r2SCAN meta-GGA gives the (010) face of ordered AlAs<sub>0.75</sub>Sb<sub>0.25</sub> in Cm (6.2 Å film) a calculated energy gap of 0.51 eV. PBE+D3 predicts that the (001) face of CuSr<sub>2</sub>O<sub>3</sub> in Immm (19.1 Å film) has a work function Φ of 2.06 eV. DFT-LDA predicts that orthorhombic MgSiO<sub>3</sub> perovskite has a lattice parameter a of 4.914 Å, a cell length b of 6.874 Å, a c lattice constant of 4.753 Å, a crystallographic density D<sub>x</sub> of 4.153 g/cm^3, an average distance from each atom to its closest neighbor of 1.828 Å and a minimum distance between any two atoms of 1.780 Å. As measured, MgSiO3 (Pnma) has a = 4.933, b = 6.902, c = 4.78 Å (298 K, diffraction, on the paper's own axes) and a density of 4083 kg/m³ (perovskite). DFT-LDA predicts that a neutral O-site vacancy (site 1 of 3) in ordered Ge<sub>0.25</sub>Si<sub>0.75</sub>O<sub>2</sub> in Cmmm (24-atom cell, from the pure elements) (remark: doubtful: it includes the strain energy of another functional's geometry) has a ΔE<sub>f</sub> of 7.04 eV. r2SCAN meta-GGA predicts that CuS<sub>2</sub> in Pa-3 has an electronic DOS in a window of about ±0.4 eV centered on the Fermi energy of 0.472 states/eV per atom. rev-vdW-DF2 gives a two-dimensional (2D) nanosheet of VYS<sub>6</sub> in Pm (1 layer) an electronic DOS in a window of about ±0.2 eV centered on the Fermi energy of 0.295 states/eV per atom. MACE-MPA-0 (machine-learned potential) gives Pt<sub>4</sub>MoV in C2/m a shear modulus (VRH average) of 121.4 GPa and a Young's modulus (Voigt–Reuss–Hill average) of 316.4 GPa. DFT (PBE) predicts that the (001) surface of ZrTiO4 in I41/a (7.8 Å film) has a CBM depth below vacuum of 4.32 eV. PET-OMat-S (machine-learned potential) predicts that Pt10In2AsP in Pmmm has a formation enthalpy of -0.39 eV atom⁻¹. PBE+D3(BJ) gives a vanadium-for-Mo substitution in MoW<sub>2</sub>TaS<sub>8</sub> in Pmm2 (1 in 4) (remark: doubtful) an electronic DOS in a window of about ±0.4 eV centered on the Fermi energy of 0.282 states/eV per atom. SevenNet-0 (machine-learned potential) gives the (0001) face of hexagonal GeO<sub>2</sub> (5.6 Å film) a specific surface energy of 1.55 J/m². LAK predicts that a thin (010)-oriented layer of InScYN<sub>3</sub> (about 7 Å thick (on the ordered crystal's own axes)) has a calculated energy gap of 1.73 eV. DFT-LDA gives neutral In on the Ga site (site 3 of 3) in ordered In<sub>0.5</sub>Ga<sub>1.5</sub>S<sub>3</sub> in R3 (30-atom cell, from the pure elements) (remark: doubtful: it includes the strain energy of another functional's geometry) a ΔE<sub>f</sub> of -0.07 eV. revPBE predicts that the (010) face of MoWGe<sub>2</sub>Si<sub>2</sub> in Amm2 (9.3 Å film) has an electronic DOS in a window of about ±0.2 eV centered on the Fermi energy of 0.502 states/eV per atom. r2SCAN meta-GGA gives the (11-20) face of CuAg in P3m1 (4.1 Å film) (remark: doubtful: it includes the strain energy of another functional's geometry) a specific surface energy of 1.21 J/m². PBE+D3(BJ) gives a sheet of MoTe2 in P21/m (2 layers) (remark: doubtful) an electronic DOS in a window of about ±0.2 eV centered on the Fermi energy of 0.294 states/eV per atom. DFT (PBE) gives the (100) surface of TaTe4 in P4/mcc (6.6 Å film) an average distance from each atom to its closest neighbor of 2.893 Å, a geometric slab thickness excluding atomic radii of 4.357 Å and a minimum distance between any two atoms of 2.865 Å. PBE0@PBE predicts that the (110) face of zinc blende ZnS (17.0 Å film) has a CBM depth below vacuum of 3.00 eV. As measured, it has an electron affinity of 3.8 eV ((110) face, photoemission ionisation energy minus band gap). DFT (PBE) gives SnBiSbTe4 in C2/m an effective mass of electrons of 0.12 mₑ. DFT (PBE) gives a neutral As-site vacancy (next to 4 Al) in ordered In<sub>0.25</sub>Al<sub>0.75</sub>As in Amm2 (32-atom cell) (remark: doubtful: the moment doesn't fit the electron count, so bands are partly filled on this k-mesh) a net spin magnetic moment per cell of 0.797 μB and a largest on-site spin moment of 0.060 μB. DFT (PBE) gives ordered Ge<sub>0.3</sub>Si<sub>0.7</sub> in Cm a lattice parameter a of 13.03 Å, a cell length b of 3.929 Å and a c lattice constant of 9.623 Å. HSE06@PBE predicts that a neutral O-site vacancy (site 6 of 7) in Zn<sub>5</sub>Mg<sub>2</sub>O<sub>7</sub> in R3m (42-atom cell) has a calculated maximum gap around the Fermi energy of 1.770 eV and a calculated occupied-unoccupied gap of 1.770 eV. PET-OMat-S (machine-learned potential) predicts that TiCrH in Amm2 has a shear modulus (VRH average) of 72.91 GPa, a Young's modulus (Voigt–Reuss–Hill average) of 191.3 GPa, an isotropic Poisson ratio (VRH) of 0.312, a polycrystalline longitudinal elastic wave velocity v<sub>l</sub> of 6.927 km s⁻¹, a transverse wave speed c<sub>T</sub> in a polycrystalline solid of 3.623 km s⁻¹ and a θ<sub>D</sub> from elastic constants of 559.1 K. LDA+U predicts that Ti<sub>2</sub>HfZrO<sub>8</sub> in C222 (remark: doubtful: it includes the strain energy of another functional's geometry) has a formation energy referenced to the C222 phases of ZrTi<sub>3</sub>O<sub>8</sub> and ZrHf<sub>3</sub>O<sub>8</sub> of 8.127 meV/atom.